First-principles data

* MgHfNi2 [Fm-3m]: DFT-r2SCAN volume 15 Å³ per atom
* ScZr2NbC4 (scandium zirconium niobium carbide) [P2/m]: DFT-r2SCAN volume 12 Å³ per atom
* La3Pt2Cu2Si4 [Immm]: DFT-r2SCAN volume 20 Å³ per atom
* SrPS4 [P-1]: r²SCAN+rVV10 volume 25 Å³ per atom
* Sc6Ir5Al [Immm]: DFT-r2SCAN volume 17 Å³ per atom
* CaNi8In3 intermetallic [R3m]: DFT-r2SCAN volume 14 Å³ per atom
* PdPtAuIn intermetallic [Pmmm]: DFT-r2SCAN volume 17 Å³ per atom
* LiLuCuAl [F-43m]: DFT-r2SCAN volume 16 Å³ per atom
* La2Ni4Ga3 intermetallic [Cmce]: DFT-r2SCAN volume 17 Å³ per atom
* Ba2Ag4In3Sn intermetallic [P-4m2]: DFT-r2SCAN volume 27 Å³ per atom
* C10H11FeN4O3S [P-1]: r²SCAN+rVV10 volume 10 Å³ per atom
* ErFe4B [P6/mmm]: DFT-r2SCAN volume 13 Å³ per atom [observed: volume 12.77 Å³/atom (diffraction)]
* Sc2BiSb (scandium bismuth antimonide) [R-3m]: r²SCAN+rVV10 volume 26 Å³ per atom
* TlTmIn2Cl6 (thallium thulium indium chloride) [R-3]: r²SCAN+rVV10 volume 31 Å³ per atom
* ammonium polyphosphate form II (NH4PO3): r²SCAN+rVV10 volume 9 Å³ per atom [observed: NH4PO3 (Cmce): volume 9.91 Å³/atom (diffraction)]
* CdCaSbI [R-3m]: r²SCAN+rVV10 volume 33 Å³ per atom